DFT results

| crystal | symmetry | system | theory | remark | result | measured |
|---|---|---|---|---|---|---|
| Ti2ZrMoC4 | Pmmm | - | DFT-PBEsol | - | bulk modulus B0 281 GPa | - |
| RaCd2Bi2 | P-3m1 | - | PET-MAD-S 1.6 (machine-learned potential) | - | softest optical mode frequency at q = 0 (negative if unstable) 36.99 1/cm | - |
| ordered In0.25Al0.75Sb | P-43m | - | DD-RSH-CAM | - | calculated VBM–CBM gap 1.42 eV | - |
| Nb2S | P4/nmm | +3% uniaxial strain along [110] | DFT (LDA) | - | volume per atom 16.4 Å³ per atom | - |
| BaSrTiSe4 | P21/m | - | optB88-vdW | - | formation enthalpy -1.77 eV/atom | - |
| dinickel orthosilicate spinel | - | +1.6% biaxial strain in the (110) plane, other dimensions held | hybrid DFT (HSE06) | without LO-TO splitting | highest phonon wavenumber at q = 0 (without LO–TO splitting) 816 1/cm | unstrained Ni2SiO4 (Fd-3m): highest zone-centre phonon = 848 cm⁻¹ (Raman) |
| LuTaSe4 | P2/c | -3% uniaxial strain along [010] | PET-OMat-S (machine-learned potential) | - | volume per atom 24.5 Å³ per atom | - |
| MnFeSe2 | P-4m2 | on the lattice of MnFeS2 | hybrid DFT (HSE06) | - | calculated VBM–CBM gap 0.00 eV | - |
| trizirconium tetranitride (Zr3N4) | Fd-3m | - | DFT-PBEsol | - | calculated VBM–CBM gap 0.50 eV | Zr3N4 (cubic Th3P4 type, I-43d): band gap = 1.6 eV (direct; spectroscopy combined with theory, soft X-ray spectroscopy) |
| ordered HgSn0.5Ge0.5As2 | I-42m | - | DFT (LDA) | - | density of electronic states g(E) within roughly 0.4 eV on either side of the Fermi level 0.190 states/eV per atom; highest zone-center phonon frequency of the computed cell 254.3 1/cm | - |
| Cu3Au3Ga2 | Fmmm | - | DFT (r2SCAN) | doubtful: the cell and its end members may not have kept one structure | mixing energy relative to Cu3Ga and Au3Ga in the Pm-3m structure -2.195 meV/atom | - |
| TaZrMoP3 | R3 | - | DFT-PBEsol | - | elastic stiffness constant C44 188.8 GPa; polycrystalline Poisson's ratio ν (Hill average) 0.237; polycrystalline longitudinal elastic wave velocity vl 6.647 km/s; transverse wave speed cT in a polycrystalline solid 3.901 km/s; θD^el 513.4 K | - |
| LiMgTlO3 | Imm2 | - | DFT-PBEsol | without LO-TO splitting | highest phonon wavenumber at q = 0 (without LO–TO splitting) 558 1/cm | - |
| LaBi2O4Cl | P4/mmm | - | DFT (LDA) | - | calculated VBM–CBM gap 1.13 eV | LaBi2O4Cl (P21/c): band gap = 2.79 eV (powder, optical absorption edge) |
| ZrTiNb2N2 | Pm | - | DFT-PBEsol | - | bulk modulus B0 224 GPa | - |
| Cd2OS | P3m1 | at 2 GPa | r²SCANh | - | volume per atom 19.9 Å³ per atom | - |
| MgAu2ZnSn | P3m1 | on the lattice of MgAu2ZnAl | PET-MAD-S 1.6 (machine-learned potential) | without LO-TO splitting | highest phonon wavenumber at q = 0 (without LO–TO splitting) 310 1/cm | - |
| LaY2TiO | P4/mmm | on the lattice of LaY2ZrO | hybrid DFT (HSE06) | - | calculated VBM–CBM gap 0.00 eV | - |
| D03-ordered triiron aluminide | - | +3.6% biaxial strain in the (111) plane | hybrid DFT (HSE06) | - | net magnetization 2.08 μB/atom | unstrained Fe3Al (Fm-3m): saturation moment per atom = 1.3 μB |
| ordered LaP0.25As0.25Sb0.5 | P2/m | -1% uniaxial strain along [001] | PET-OMat-S (machine-learned potential) | - | volume per atom 31.6 Å³ per atom | - |
| ordered Zr0.5Hf0.5N | P-6m2 | - | DFT (LDA) | - | calculated VBM–CBM gap 0.00 eV | - |
| Cu2Al | P-3m1 | - | MS-PBEl | - | formation enthalpy -0.25 eV/atom | Cu2Al (γ): formation enthalpy = -68.9 kJ/mol |
| ordered Ba0.5Ca0.5Mo2O4 | Amm2 | - | MS-B86bl | - | density of electronic states g(E) within roughly 0.4 eV on either side of the Fermi level 0.305 states/eV per atom | - |
| ZrNi2Si2 | I4/mmm | -1.5% biaxial strain in the (110) plane | HSE12s | without LO-TO splitting | highest phonon wavenumber at q = 0 (without LO–TO splitting) 505 1/cm | - |
| ZrTi2Se6 | P-3m1 | -3.6% uniaxial strain along [1-100], other dimensions held | HSE06+D3(BJ) | - | calculated VBM–CBM gap 0.00 eV | - |
| ordered Al1.5Ga0.5SSe2 | Cm | - | DFT-PBEsol | - | polycrystalline longitudinal elastic wave velocity vl 3.658 km/s; transverse wave speed cT in a polycrystalline solid 1.931 km/s; θD^el 214.5 K | - |
| Ca6ZrS8 | Fm-3m | - | DFT (r2SCAN) | - | volume per atom 24.1 Å³ per atom | - |
| ScRhAu2 | P4/mmm | - | DFT (LDA) | - | softest optical mode frequency at q = 0 (negative if unstable) 101.5 1/cm | - |
| MgHgBeS3 | Imm2 | - | DFT-PBEsol | - | formation enthalpy -0.83 eV/atom | - |
| Hf3TiCN3 | Pmmm | - | SCAN+rVV10 | doubtful: it includes the strain energy of another functional's geometry | formation enthalpy -1.81 eV/atom | - |
| Cs2TeCl4I2 | I4/mmm | at 4.5 GPa | DFT-PBEsol | without LO-TO splitting | highest phonon wavenumber at q = 0 (without LO–TO splitting) 286 1/cm | - |
| fergusonite yttrium orthoniobate | - | - | DFT (r2SCAN) | without LO-TO splitting | highest phonon wavenumber at q = 0 (without LO–TO splitting) 811 1/cm | highest zone-centre phonon = 832 cm⁻¹ (M fergusonite (monoclinic), Raman-active modes only, Raman spectroscopy) |